DFT results

We ran r2SCAN+rVV10 on Ta2Se in P4/nmm (no spin) and found that its average volume per atom is 18.9 Å3/atom. Experimentally, Ta2Se (P4/nmm) has a volume of 18.67 Å³/atom (diffraction).
We ran r²SCAN on ZrB8 in Cm and found that its average volume per atom is 8.3 Å3/atom.
When InTaO in C2/m, no. 12 is calculated with r²SCAN, the average volume per atom is 17.0 Å3/atom.
When RhNb₂O₇ in P4/mbm, no. 127 is calculated with r2SCAN+rVV10, the average volume per atom is 12.7 Å3/atom.
We ran optB86b-vdW on Bi₂Sb₂Se₃ in R3̄m, no. 166 and found that its average volume per atom is 29.6 Å3/atom.
When ZrAg₃Si in C2/m, no. 12 is calculated with r²SCAN, the average volume per atom is 17.5 Å3/atom.
We ran r²SCAN on Zn₂Ta₂O₇ in P1̄, no. 2 and found that its average volume per atom is 11.5 Å3/atom.
When SrCu2Sn2Bi4 in P3m1 is calculated with r²SCAN, the average volume per atom is 32.4 Å3/atom.
We ran r²SCAN on tricopper silicide in Pm3̄m, no. 221 (spin-paired calculation) and found that its average volume per atom is 11.6 Å3/atom.
When alpha-tellurium(IV) oxide is calculated with r2SCAN+rVV10, the average volume per atom is 14.6 Å3/atom. As measured, TeO2 (P41212) has a volume of 14.70 Å³/atom (diffraction).
We ran r2SCAN+rVV10 on Sr₂TiSiO₆ in P2₁2₁2₁, no. 19 and found that its average volume per atom is 13.3 Å3/atom.
We ran r²SCAN on BaZn₂S₃ in Cmc2₁, no. 36 and found that its average volume per atom is 24.6 Å3/atom.